[r2SCAN+D3(BJ)] tetragonal InAuO2 (space group No. 123): volume = 14.7 Å³ per atom
[DFT-LDA] tetragonal WO2Cl (space group No. 123): volume = 16.9 Å³ per atom
[GFN1-xTB (tight binding)] paraguanajuatite (Bi2Se3): volume = 25.7 Å³ per atom [measured: volume 28.38 Å³/atom (diffraction)]
[DFT (PBE)] MgMnO3 (space group I4/mcm): volume = 9.7 Å³ per atom